1. orthorhombic silicon monotelluride (SiTe) (#36): LDA calculated direct band gap 0.318 eV
2. tetragonal Sc3IrZn2 (#139): PBEsol average DOS within approximately ±0.4 eV of the Fermi level 0.598 states/eV per atom
3. trigonal RbCuInF6 (#162): r²SCAN V/N 17.5 A^3/atom
4. Fe2SbO (Imma): PBEsol volumetric mass density 6.766 g/cm³, ⟨d_NN⟩ 2.122 Å, cell length a 4.605 Å, length of lattice vector b 4.606 Å, unit-cell parameter c 11.55 Å, mean Sb-site bond distance (CN = 20) 3.309 Å
5. CaMoF6 (R-3m): PBEsol calculated band gap 0.00 eV
6. orthorhombic HfZrMoTiO8 (#16), [010] axis strained uniaxially by +1.6%: sX-LDA net spin moment 0.17 μB/atom
7. orthorhombic ordered RbKZnSn0.5Si0.5 (#38): HSE06 calculated direct band gap 1.001 eV
8. trigonal SnTaSTe3 (#156): HSEsol average DOS within approximately ±0.2 eV of the Fermi level 0.603 states/eV per atom
9. rhombohedral YZrTiNi9 (#160), biaxially strained by -2% in the (0001) plane: r²SCAN average DOS within approximately ±0.4 eV of the Fermi level 1.001 states/eV per atom, strain energy per atom 11.57 meV per atom, average in-plane stress (σ_xx + σ_yy)/2 (tensile > 0) -7.509 GPa
10. tetragonal HgTa2O6 (#136): HSE06 V/N 12.7 A^3/atom
11. V2Co (I4/mcm): SevenNet-0 (machine-learned potential) (remark: without LO-TO splitting) highest optical phonon frequency at Γ 352 1/cm
12. tetragonal Ti4Ru5Al (#123): r²SCAN V/N 14.2 A^3/atom
13. orthorhombic LaMg5Ga2 (#71): r²SCAN (remark: doubtful: it includes the strain energy of another functional's geometry) formation energy -0.30 eV/atom
14. trigonal GaAlNSb (#156): BEEF-vdW calculated band gap 0.00 eV
15. cubic ZrRuCoGa (#216): RPA@r2SCAN (remark: doubtful: it includes the strain energy of another functional's geometry) formation energy -0.53 eV/atom
16. rhombohedral Cd7SSe5Te (#160): vdW-DF2 (remark: doubtful: it includes the strain energy of another functional's geometry) formation energy -0.44 eV/atom
17. triclinic C4H8N10O8 (#2): r2SCAN+D3(BJ) lowest Γ-point phonon frequency excluding acoustic modes (imaginary reported as negative) 52.57 1/cm
18. K4Cd4As2BiSb (I4mm), -3.6% biaxial strain in the (110) plane: HSE06 V/N 28.9 A^3/atom
19. orthorhombic W3ZrS6Te2 (#44), [001] axis strained uniaxially by +2%: r2SCAN+D3(BJ) longest Te bond length in the first coordination shell 2.743 Å, average strain perpendicular to the loading direction -0.338 %
20. tetragonal FePdCu2 (#119), ↑↑↓: PBEsol ⟨d_NN⟩ 2.585 Å
21. SnPtSe4 (Imma): SG4 (remark: doubtful: the gap is so narrow that the bands may be inverted) harmonic mean of the directional hole effective masses 0.479 m_0
22. monoclinic C4O2S4 (#14), 1 GPa: LDA harmonic mean of the directional hole effective masses 3.211 m_0
23. monoclinic C6H4Br2S (#14), 1 GPa: HSE06+D3 cell length a 9.522 Å, length of lattice vector b 7.092 Å, unit-cell parameter c 11.23 Å, volumetric mass density 2.502 g/cm³, ⟨d_NN⟩ 1.292 Å, min. C–1NN distance 1.078 Å; vs experiment: C6H4Br2S (P21/c): a = 9.684, b = 7.238, c = 11.484 Å (single crystal, 173 K, single-crystal X-ray diffraction, on the paper's own axes)
24. MnCo2Ni5 (Cmmm): MACE-MPA-0 (machine-learned potential) bulk elastic modulus 189 GPa